{"compound": "tetragonal vanadium(IV) oxide (VO₂)", "space_group": "P4/nmm", "system": "bands: r2scan, kelvin: 600", "method": "r2SCAN+DMFT on the frontier bands at 600 K, paramagnetic", "band gap in the paramagnetic state (frontier-band DMFT) [eV]": 2.4, "screened local moment along a single axis in paramagnetic frontier-band DMFT [Bohr magnetons]": 1, "instantaneous local moment √⟨m_z²⟩ from DMFT for the frontier bands [Bohr magnetons]": 0.99, "expt.": "VO2 (monoclinic M1, P21/c): band gap = 0.6 eV"}